Simulation summary

At the GGA-PBE level, a (010) slab of TiSi2 (~8 Å thick, outermost Si replaced by Ge) shows a DOS within ~0.2 eV of EF of 0.561 states/eV per atom. At the GGA-PBEsol level, the (110) surface of TaTiC2 (P4/mmm) (8.8 Å thick film) shows a mean nearest-neighbor separation of 2.118 Å, a film thickness (nucleus to nucleus) of 6.662 Å and a minimum atomic pair distance r_min of 2.044 Å. At the r²SCAN level, Hf7TiC5 (Cm) shows a formation energy from the elements of -0.92 eV per atom. According to GGA-PBEsol, the (110) surface of cubic SrF2 (4.1 Å thick film) has an electron affinity of 1.14 eV. At the r2SCAN+D3(BJ) level, InTe (P63/mmc) shows a me* of 0.28 m0. When InTe (tetragonal, I4/mcm) is measured, the electron mass is 0.09 m_e. According to HSE, the (11-20) surface of CdBe4S3Se2 (R3m) (5.4 Å thick film) has a calculated band gap Eg of 3.38 eV. According to GGA-PBEsol, CoAl2O4 (Fd-3m) has a maximum local spin moment of 2.427 μB. In the lab, CoAl2O4 (Fd-3m) shows an ordered moment of 2.4 μB (spinel, powder, for Co, 1.6 K, zero-field 59Co NMR with measured hyperfine coupling). At the HSE level, AlB3Sb2As2 (Cmm2) (remark: doubtful: it includes the strain energy of another functional's geometry) shows an energy relative to the composition-weighted average of AlB3Sb4 and AlB3As4 in their P-43m forms of 55.15 meV/atom. According to SCAN, the (10-10) surface of Al6As5P (P31m) (6.0 Å thick film) has an electron affinity of 4.47 eV. At the GGA-PBEsol level, NaLi3ScNbN4 (Pm) shows a formation energy from the elements of -0.95 eV per atom. According to GGA-PBE, FeCo5 (P-6m2) has a DOS within ~0.4 eV of EF of 1.096 states/eV per atom, a spin polarization around the Fermi energy of -37.68 % and a maximum local spin moment of 2.236 μB. According to HSE, BaCeO3 (Pnma) has a calculated band gap Eg of 4.15 eV. Measurements on BaCeO3 (Pnma) find an optical gap of 3.1 eV (powder, onset of absorption edge, air-annealed, optical transmission). According to GGA-PBEsol, the S_Sb defect in rock-salt YSb (Fm-3m) (1-in-16 replacement) has a length of lattice vector a of 6.086 Å, a ⟨d⟩ from the doped site to its 6 NNs of 2.960 Å and a volumetric strain based on volume per atom of -1.662 %. According to GGA-PBEsol, the (101) surface of Ba2Mg (I4/mcm) (11.2 Å thick film) has a mean nearest-neighbor separation of 3.554 Å, a film thickness (nucleus to nucleus) of 9.238 Å and a minimum atomic pair distance r_min of 3.326 Å. According to PW91, a neutral Ca vacancy in CaSb2 (P21/m) (24-atom cell) has a DOS within ~0.4 eV of EF of 0.290 states/eV per atom. According to GGA-PBE, the (010) surface of Pd2Ga (Pnma) (4.1 Å thick film) has a DOS within ~0.2 eV of EF of 0.473 states/eV per atom. At the GGA-PBE level, the neutral V_Li defect in LiAlS2 (P3m1) (36-site supercell) shows a calculated largest spacing between adjacent energy levels near the Fermi level of 1.316 eV and a calculated energy of the lowest unoccupied state relative to the highest occupied state of 0.000 eV. According to r²SCAN, Ta2PbSiGe4 (P-42m) (remark: doubtful: the cell and its end members may not have kept one structure) has an energy relative to the composition-weighted average of Pb3SiGe4 and Ta3SiGe4 in their P-43m forms of 2.935 meV/atom. According to r²SCAN, a 2D slab of InS has an electron affinity of 4.38 eV. According to LDA, Y4HfZr3O14 (R-3m) has a calculated band gap Eg of 2.84 eV. According to rigid-ion Morse (force field), Ba2TiO4 (I4/mmm) has an average volume per atom of 15.3 Å3/atom. As measured, Ba2TiO4 (P21/c) has a volume of 17.65 Å³/atom (diffraction). At the SevenNet-l3i5 (machine-learned potential) level, BaSrZrTiO6 (F-43m) shows a Hill shear modulus of 79.92 GPa, an E_Hill of 205.3 GPa, an ω_max(Γ) of the simulation cell of 788.9 cm-1, a Hill-averaged Poisson ratio of 0.284, a longitudinal wave speed cL in a polycrystal of 6.930 km s⁻¹ and a transverse wave speed cT in a polycrystalline solid of 3.805 km s⁻¹. According to GGA-PBEsol, the (010) surface of SnSi7 (Cmm2) (4.8 Å film, hydrogen-capped) has a surface formation energy with respect to the bulk and H2 molecules of 0.377 J m⁻². At the PET-OMat-S+D3(BJ) (machine-learned potential) level, a sheet of HfZr3S8 (P-3m1) (2 layers) shows a cleavage energy of 0.43 J m⁻².